cobalt monoselenide in P-3m1, point defect As_Se, 1-in-18 replacement | r²SCAN+rVV10 | a-axis length: 3.680 Å | length of lattice vector c: 6.140 Å | average nearest-neighbor distance at the 4-coordinate dopant site: 2.260 Å | ΔV/V (per-atom volumes): -0.148 %
Ba2CaSeO6 in Fm-3m, (110) surface, 11.5 Å film | DFT (PBEsol) | E_vac − E_CBM: 3.16 eV
TlCrVI6(11-20) surface in P312, t_film = 3.5 Å | DFT-LDA (remark: doubtful: a label or description may not fit the structure that was computed) | VBM depth below vacuum: 4.95 eV
AmCl3 in P63/m, (0001) surface, 8.2 Å film | HSE03 (remark: doubtful) | calculated bandgap energy: 1.92 eV
Ca3Mg2In2(0 1 0) surface in Immm, t_film = 10.0 Å | HSE12s | work function φ: 3.52 eV
Zr2Ni2In(1 1 0) surface in Cmmm, t_film = 3.8 Å | r2SCAN meta-GGA | nearest-neighbor distance averaged over all atoms: 2.538 Å | vertical distance between the film's topmost and bottommost nuclei: 2.100 Å | shortest interatomic distance: 2.506 Å
InGa4PAs4 in R3m, (11-20) surface, 8.1 Å film | DFT-LDA | VBM depth below vacuum: 5.12 eV
monoclinic zirconium oxide, point defect Si_O (3-fold site), 1-in-16 replacement | HISS | calculated widest gap in the density of states around EF: 2.815 eV | calculated energy gap between occupied and unoccupied states: 2.113 eV; vs lab value: undoped ZrO2 (P21/c): band gap 5.5 eV
rock-salt ZrC in Fm-3m, Mn substituting for Zr, 1 in 16 | r2SCAN meta-GGA | substitutional energy: 3.74 eV
TaRhCuGa in F-43m, point defect Ga_Rh^{0}, 32-atom supercell, referenced to the pure elements | r²SCAN+D3(BJ)-ATM (remark: doubtful) | defect formation energy: 2.93 eV
Ir2Co2PtAl5 in C2/m, point defect V_Al^{0} (next to 6 Al, 3 Co, 3 Ir and 2 Pt), supercell of 30 atoms | r²SCAN+SOC | mean density of states in a window of roughly ±0.4 eV centred on EF: 0.356 states/eV per atom
MgCd2ZnO4 in P2/m, point defect V_Zn^{0}, 32-atom supercell, referenced to the pure elements | DFT (PBEsol) | defect formation energy: 4.35 eV
Zr2Ni4InGa in P-3m1 | DFT (PBEsol) | formation energy per atom: -0.51 eV atom⁻¹
LiVSe2(11-20) surface in R3m, t_film = 16.8 Å | HSE06 hybrid DFT | surface energy γ: 0.62 J/m^2
gadolinium monosilicide in Pnma | DFT (PBEsol) | a-axis length: 7.891 Å | lattice constant b: 3.834 Å | length of lattice vector c: 5.692 Å | density ρ: 7.147 g/cc | nearest-neighbor distance averaged over all atoms: 2.708 Å | shortest interatomic distance: 2.463 Å; vs lab value: a = 7.973, b = 3.858, c = 5.753 Å (diffraction, on the paper's own axes), density 6.976 g/cm³ (X-ray)
Y3Cu4Zn2(1 1 0) surface in C2/m, t_film = 11.6 Å | DFT (PBEsol) | work function φ: 3.60 eV
stannite Cu2HgSnSe4 in I-42m, Rh substituting for Cu, 1 in 8 | HSE06 hybrid DFT (remark: doubtful: the moment doesn't fit the electron count, so bands are partly filled on this k-mesh) | calculated energy gap between occupied and unoccupied states: 0.000 eV | cell spin magnetic moment: 2.25 μ_B | maximum atom-resolved spin moment: 1.373 μ_B
ScBiO3 in Pnma, (100) surface, 8.8 Å film | N12-SX | calculated Eg (direct): 3.450 eV
Ti3MnO8 in Cm | DFT (PBEsol) | volume per atom: 11.5 Å³ per atom
BaAl4SeS6 in Pm, near pair | r2SCAN meta-GGA | calculated widest gap in the density of states around EF: 3.349 eV | calculated energy gap between occupied and unoccupied states: 3.349 eV
Mn2PdN in C2/m, C substituting for N, 1 in 8 | PBEsol+DMFT | maximum long-time d-shell magnetic moment in the paramagnetic phase: 3.148 μ_B | largest instantaneous d-shell magnetic moment: 3.433 μ_B
In5GaP4Sb2 in Pm, Sn substituting for In (site 1 of 5), 1 in 10 | HSE06 hybrid DFT (remark: doubtful: it includes the strain energy of another functional's geometry) | substitutional energy: 1.32 eV
PtPd2Ni4 in R3m | EAM (force field) | volume per atom: 12.7 Å³ per atom
gamma-TiAl in P4/mmm, Sb substituting for Ti, 1 in 16 | HSE06 hybrid DFT | mean density of states in a window of roughly ±0.4 eV centred on EF: 0.528 states/eV per atom
UNi4Pt in R3m | r2SCAN meta-GGA | aggregate shear-wave velocity VS: 2.442 km s⁻¹ | Debye temperature from elastic constants: 340.7 K
Ca3ZnAl3Ge2 in P31m | r2SCAN meta-GGA | a-axis length: 7.039 Å | length of lattice vector c: 4.363 Å
WMo9Ge4Si2 in P1, point defect Sn_Si (next to 10 Mo), 1-in-4 replacement | r²SCAN+SOC | mean density of states in a window of roughly ±0.4 eV centred on EF: 0.615 states/eV per atom
GaAlSb2 in I-42d, (110) surface, 17.4 Å film | r²SCAN+D4 | VBM depth below vacuum: 4.87 eV
Ni4Cu4Zn(0 0 1) surface in I4/mmm, t_film = 3.6 Å | HSE06 hybrid DFT (remark: doubtful: it includes the strain energy of another functional's geometry) | surface energy γ: 1.76 J/m^2
ZrNbGe2Sb2 in P4mm, point defect Nb_Zr^{0}, 24-atom supercell, referenced to the pure elements | optB88-vdW (remark: doubtful: it includes the strain energy of another functional's geometry) | defect formation energy: 0.86 eV
NbMo3Cu2Al6 in P3m1 | OFR2 (remark: doubtful: it includes the strain energy of another functional's geometry) | Nb2CuAl3–Mo2CuAl3 mixing energy (P63/mmc endmembers as reference): -6.926 meV/atom
Mg3Cd2ZnS6 in P3m1, Al substituting for Zn, 1 in 4 | DD-RSH-CAM | calculated widest gap in the density of states around EF: 2.837 eV | calculated energy gap between occupied and unoccupied states: 0.000 eV